Calculated properties

[r2SCAN+D3(BJ)] triclinic C14H22CuN4 (P-1): volume per atom = 8 Å³/atom; vs measured: volume = 8.91 Å³/atom (173 K, diffraction)
[LDA+U] C14H26PdO6 (P-1) (remark: doubtful): electron effective mass = 5.13 mₑ
[PBEsol] triclinic Ag5AlPd (P1): calculated VBM–CBM gap = 0.0 eV
[HSE06] orthorhombic IrMo4RhTaW (Pmm2): average DOS within approximately ±0.2 eV of the Fermi level = 0.774 states/eV per atom
[HSE06+BSE] trigonal BiBrPo (P3m1): median ħω of optical transitions = 3.016 eV
[rev-vdW-DF2] Pt2S2SeTe (Cm): average DOS within approximately ±0.2 eV of the Fermi level = 0.257 states/eV per atom
[PBEsol] Co3PtGe4 (C2/m), on the lattice of Co3NiGe4: K0 = 221 GPa
[PBEsol] orthorhombic Ba2O5Sc2 (Pbam), under an applied pressure of 6 GPa: volume per atom = 15 Å³/atom
[optB88-vdW] rhombohedral Au2CuSn4 (R-3m), using the Au2AgSn4 cell parameters: average DOS within approximately ±0.2 eV of the Fermi level = 0.429 states/eV per atom
[PBEsol] tetragonal Bi2ClNdO4 (P4/mmm): unit-cell edge length a = 3.899 Å, c = 8.838 Å, D_calc = 8.176 g/cm^3, average nearest-neighbor distance ⟨dNN⟩ = 2.400 Å; vs measured: a = 3.908, c = 8.988 Å (diffraction)
[PBEsol] trigonal ordered Hf0.5Zr0.5SiC2 (P3m1), (0001) biaxial strain, ε = +3%: median ħω of optical transitions = 3.640 eV, strain energy per atom = 21.74 meV/atom, ⟨σ∥⟩ (tension positive) = 8.524 GPa
[r2SCAN-L] tetragonal AuNi2Zn (I4/mmm): volume per atom = 13 Å³/atom
[rev-vdW-DF2] trigonal PtS10Sn2Ta2 (P-3m1): D_calc = 5.961 g/cm^3, average nearest-neighbor distance ⟨dNN⟩ = 2.503 Å, unit-cell edge length a = 3.531 Å, c = 28.76 Å, mean Ta-site bond distance (CN = 6) = 2.509 Å
[r2SCAN+D3(BJ)] C9H6FeO8 (P-1), at 0.5 GPa (remark: without LO-TO splitting): top zone-centre optical mode = 3196 cm⁻¹
[r2SCAN] thortveitite-type As2Cu2O7, ε_[001] = +1.6%, uniaxial: volume per atom = 12 Å³/atom; vs measured: unstrained As2Cu2O7 (C2/c): volume = 12.40 Å³/atom (293 K, diffraction)
[HSE06] tetragonal Mo5Ti3 (P4/mmm), (110) biaxial strain, ε = +2.4% (remark: doubtful): strain energy per atom = 9.224 meV/atom
[TPSS] rhombohedral AuPt2Sn4 (R-3m): average DOS within approximately ±0.2 eV of the Fermi level = 0.326 states/eV per atom
[PBEsol] rock-salt InP (Fm-3m): volume per atom = 20 Å³/atom; vs measured: InP (F-43m): volume = 25.27 Å³/atom (diffraction)
[PBEsol] orthorhombic As5Bi2Ga6In (Imm2): formation energy per atom = -0.2 eV atom⁻¹
[PBEsol] trigonal Ag4Co3Cu5 (P3m1) (remark: without LO-TO splitting): top zone-centre optical mode = 305 cm⁻¹
[HSE06+D3] triclinic C6H8B2O4 (P-1): calculated VBM–CBM gap = 4.3 eV
[MS-PBEl] cubic Cl3Mo (Pm-3m), under an applied pressure of 1.5 GPa (remark: doubtful): extinction coefficient κ (λ = 193 nm) = 1.460
[Stillinger-Weber (force field)] wurtzite CdS (P63mc), started as wurtzite: E − E(P3m1) = 0.00 meV/atom
[SCAN] tetragonal BaIrRhSn2 (P4/nmm) (remark: doubtful: the k-mesh, or the interpolation on it, may be too coarse): average DOS within approximately ±0.2 eV of the Fermi level = 0.610 states/eV per atom
[PET-MAD-S 1.6 (machine-learned potential)] Ca2N2Cl (C2/c): lowest Γ-point phonon frequency excluding acoustic modes (imaginary reported as negative) = 102.7 cm⁻¹
[LDA] hexagonal FeO (P63/mmc): average DOS within approximately ±0.2 eV of the Fermi level = 0.624 states/eV per atom, mean magnitude of the group velocity on the Fermi surface = 2.045 10⁵ m/s, spin polarization around the Fermi energy = -68.60 %, maximum spin magnetic moment on a single atom = 3.353 μ_B; vs measured: FeO (Fm-3m): ordered moment = 4.03 μB (for Fe, for the composition Fe₀.₉₉O, at 8 K, by neutron diffraction, on a powder)
[rMS-RPBEl] Li4Zn3 (P6/mmm): average DOS within approximately ±0.2 eV of the Fermi level = 0.333 states/eV per atom
[PBEsol+D3(BJ)] monoclinic ordered In0.25Al0.625Ga0.125Te0.5S0.5 (Cm), (100) biaxial strain, ε = +1.2% (remark: doubtful: the gap is so narrow that the bands may be crossed or inverted): calculated lowest direct band-gap energy E_dir = 0.130 eV
[PET-OMAD-S (machine-learned potential)] Cu3AgIn5 (I-4m2): formation energy per atom = 0.0 eV atom⁻¹
[HSE06] orthorhombic Al5CoNiTa (Pmm2), using the TaNbNiAl5 cell parameters: θD^el = 402.8 K
[r2SCAN] trigonal Ga2LuO6Sc (P-3): calculated VBM–CBM gap = 3.3 eV
[SCAN] pentaerythritol (C5H12O4): harmonic mean of the directional hole effective masses = 2.987 mₑ